Simulation summary

When Pr2SiP (Cmcm) is calculated with r²SCAN, the volume per atom is 26.1 Å³ per atom.

We ran r²SCAN on Zr₅Mn (Cmmm, No. 65) and found that its volume per atom is 21.1 Å³ per atom.

We ran r²SCAN on ordered MgTe₀.₂S₀.₈ (I4/mmm, No. 139) and found that its volume per atom is 19.5 Å³ per atom.

We ran r²SCAN on K₂CuNbS₄ (Fddd, No. 70) and found that its volume per atom is 26.5 Å³ per atom. In the lab, it shows a volume of 26.50 Å³/atom (diffraction).